Q: What does GGA-PBEsol give for BaCuBiS₃ (#11) (ε_[010] = +0.75%, uniaxial)?
A: The calculated smallest direct gap is 0.912 eV.

Q: What does HSE06+D3(BJ) give for C54H58Ge2 (P-1)?
A: The calculated smallest direct gap is 1.133 eV and the mh* (harmonic average over directions) is 1.554 m_e.

Task: estimate the r²SCAN+D3(BJ) result for AuCuCl₆ (#148).
Answer: calculated smallest direct gap 0.221 eV

Q: What does GGA-PBEsol give for MgSnSi₂O₇ (#5) (same cell size and shape as MgTiSi₂O₇)?
A: The calculated smallest direct gap is 3.866 eV.

Task: estimate the MN15 result for LaAlS3 (R-3c) (+1.5% uniaxial strain along [1-100]) (remark: doubtful: the cells may differ in a second way, such as a distortion that only some of them made, so their differences needn't come from the stated change).
Answer: calculated smallest direct gap 4.091 eV

Q: What does HSE give for KGaSnS₄ (#82)?
A: The calculated smallest direct gap is 3.623 eV and the mh* (harmonic average over directions) is 1.304 m_e.
As measured, KGaSnS4 (cubic, Pa-3) has a band gap of 2.1 eV.

Task: estimate the optB88-vdW result for MgGeO₃ (#11).
Answer: calculated smallest direct gap 3.481 eV
When MgGeO3 (Pbca) is measured, the optical gap is 5.68 eV (polycrystal, 295 K, diffuse reflectance).

Task: estimate the LAK result for 1T-PtS2 (P-3m1).
Answer: calculated smallest direct gap 1.258 eV

Task: estimate the HSE result for Rb₂LiNF₆ (#225).
Answer: calculated smallest direct gap 4.344 eV

Q: What does RS-DDH give for ordered AlP₀.₂₅As₀.₂₅Sb₀.₅ (#8) (ε_[001] = -3%, uniaxial)?
A: The calculated smallest direct gap is 1.621 eV.

Task: estimate the vdW-DF result for C₈H₁₀N₁₄O₄ (#2) (biaxially strained by -1% in the (001) plane).
Answer: calculated smallest direct gap 2.191 eV

Q: What does HSE give for Ag2GeSSe2 (Cmc21)?
A: The calculated smallest direct gap is 1.396 eV.

Task: estimate the CAM-B3LYP result for In₆WO₁₂ (#148) (biaxially strained by +0.75% in the (112̄0) plane).
Answer: calculated smallest direct gap 6.770 eV

Q: What does B3LYP give for ordered ZnW₀.₅Mo₀.₅N₂ (#187)?
A: The calculated smallest direct gap is 2.712 eV.

Task: estimate the GGA-PBEsol result for Ba₂HfSTe₂Se (#71) (biaxially strained by +1.6% in the (010) plane) (remark: doubtful: the gap is so narrow that the bands may be crossed or inverted).
Answer: calculated smallest direct gap 0.125 eV

Q: What does HSE give for ScCuHfSe4 (Imma)?
A: The calculated smallest direct gap is 0.597 eV.

Task: estimate the GGA-PBEsol result for LiCdAlTe₃ (#8).
Answer: calculated smallest direct gap 1.348 eV

Task: estimate the HSE12s result for Cs₂PdF₃Br (#38) (biaxially strained by -2.25% in the (001) plane).
Answer: calculated smallest direct gap 3.742 eV

Q: What does DFT-LDA give for CdZnSe2 (Pmc21)?
A: The calculated smallest direct gap is 0.577 eV.
Measurements on CdZnSe2 (alloy, F-43m) find a band gap of 2.1 eV (experimental value quoted from Adachi's 2009 compilation).

Task: estimate the evGW@r²SCAN result for ordered Si₀.₅Sn₀.₅ (#164) (ε_[112̄0] = -1%, uniaxial) (remark: doubtful).
Answer: calculated smallest direct gap 0.855 eV

Task: estimate the HSE result for CaIn₂O₄ (#139).
Answer: calculated smallest direct gap 2.228 eV
In experiments on CaIn2O4 (orthorhombic, Pnma), the band gap is 3.88 eV (powder, diffuse reflectance).

Task: estimate the DD-RSH-CAM result for InS (#58) (ε_[100] = -3%, uniaxial).
Answer: calculated smallest direct gap 2.640 eV
As measured, unstrained InS (orthorhombic, Pnnm) has a smallest direct gap of 2.58 eV (single crystal, 10 K, optical absorption).

Q: What does HSE give for ordered Ag₂Si₀.₅Ge₀.₅S₃ (#8) (at p = 8 GPa)?
A: The calculated smallest direct gap is 1.971 eV.

Q: What does WC give for NaNCO (#160)?
A: The calculated smallest direct gap is 4.704 eV.